First-principles data

## α-Mg3Bi2 (P-3m1)
r²SCAN+rVV10 results
bulk modulus B_0: 42 GPa
lab value: bulk modulus 38.4 GPa (resonant ultrasound spectroscopy)

## monoclinic NaSrPS4 (P2_1/m)
r²SCAN+rVV10 shifted to the HSE06 gap results
absorption threshold for vertical transitions at α = 1 μm⁻¹: 4.04 eV
computed onset–gap separation (E_onset − E_gap): 0.59 eV
absorption threshold for vertical transitions at α = 10 μm⁻¹: 4.63 eV
direct contribution to the absorption coefficient at 589 nm: 0.00 per μm
ideal solar cell efficiency η (thickness L = 0.5 μm, direct absorption): 0.1 %

## hexagonal Sc3PdGa5 (P-62m)
r²SCAN results
average QTAIM charge of Sc: 1.52 e
average QTAIM charge of Pd: -1.28 e
average QTAIM charge of Ga: -0.65 e

## rhombohedral CsLaPo2 (R-3m)
r²SCAN+rVV10 results
average QTAIM charge of Cs: 0.74 e
average QTAIM charge of La: 1.70 e
average QTAIM charge of Po: -1.22 e

## tetragonal Cu4Sb (I4/m)
r²SCAN results
remark: metallic, and in good metals electrons carry most of the heat
B/G: 4.35
longitudinal sound velocity: 4.18 km s⁻¹
shear sound velocity: 1.75 km s⁻¹
mean acoustic wave velocity: 1.98 km s⁻¹
Θ_D: 246 K
κ_L,min: 0.74 W m-1 K-1

## Ca2NiFeN2 (Pmmm)
r²SCAN results
formation energy per atom: -0.7 eV atom⁻¹

## hexagonal TaNb2B6 (P6/mmm)
r²SCAN results
absolute value of eQV_zz/h at the niobium nucleus: 36.9 MHz
highest zero-field quadrupole resonance frequency of the Nb nuclei: 6.15 MHz

## monoclinic Mg2Mn3O8 (C2/m)
r²SCAN+U results
bulk modulus B_0: 140 GPa